SnGe6C (P3m1, no. 156), +1% uniaxial strain along [0001] | MS2 | density of states N(E) averaged over approximately E_F ± 0.2 eV 0.050 states/eV per atom
RhPt (R-3m, no. 166), +3.6% shear strain between [1-100] and [11-20] | GGA-PBEsol | density of states N(E) averaged over approximately E_F ± 0.2 eV 1.668 states/eV per atom | mean Fermi speed 4.336 10⁵ m/s | E_strain 6.286 meV per atom | shear stress 4.019 GPa
EuRhPdAl9 (P-6m2, no. 187) | GGA-PBEsol | ΔH_f -0.5 eV atom⁻¹
delta-WN (P-6m2) | GGA-PBE (remark: without LO-TO splitting) | highest phonon wavenumber at q = 0 (without LO–TO splitting) 454 cm-1
alpha-WSi2, -2.4% biaxial strain in the (001) plane | GGA-PBE | atomic volume 13 Å³ per atom; vs lab value: unstrained WSi2 (I4/mmm): volume = 13.48 Å³/atom (diffraction)
MgZnPI (P3m1, no. 156), at 4 GPa | PET-OMAD-S (machine-learned potential) | atomic volume 25 Å³ per atom
Sn2PbZrO6 (Fm-3m, no. 225) | r²SCAN | harmonic average of the effective mass of holes over crystal directions 0.501 m_0
BaSr2Ru3O9 (P4/mmm, no. 123), -0.8% biaxial strain in the (100) plane | GGA-PBEsol | atomic volume 12 Å³ per atom
TiNbVN3 (P3m1, no. 156), +1.6% biaxial strain in the (11-20) plane | GGA-PBE | density of states N(E) averaged over approximately E_F ± 0.2 eV 0.485 states/eV per atom | E_strain 10.49 meV per atom | mean in-plane stress (negative in compression) 10.56 GPa
AsCl3 (P212121) | rev-vdW-DF2 | harmonic average of the effective mass of holes over crystal directions 3.245 m_0
WS2 (P63/mmc), at 2 GPa | GGA-PBE | theoretical E_g 0.7 eV; vs lab value: WS2 (P63/mmc) at ambient pressure: band gap = 1.35 eV (indirect)
Al2In2BiAs2Sb (Pmm2, no. 25), -1% uniaxial strain along [010] | GGA-PBE | maximum first-shell Al–neighbour separation r_max 2.740 Å | mean ε_trans 0.341 %
InGa2Al3N6 (Cm, no. 8), +6.75% shear strain between [010] and [100] | HSE06@PBE | theoretical min. direct gap 3.090 eV
Sr3AsSb (Pm-3m, no. 221), at 1.5 GPa | revTPSS | atomic volume 38 Å³ per atom
CoAl4 (I4/m, no. 87) | revTPSS | density of states N(E) averaged over approximately E_F ± 0.2 eV 0.464 states/eV per atom
hexagonal Na3Sb, +1.6% biaxial strain in the (0001) plane | GGA-PBE | atomic volume 31 Å³ per atom; vs lab value: unstrained Na3Sb (P63/mmc): volume = 29.48 Å³/atom (diffraction)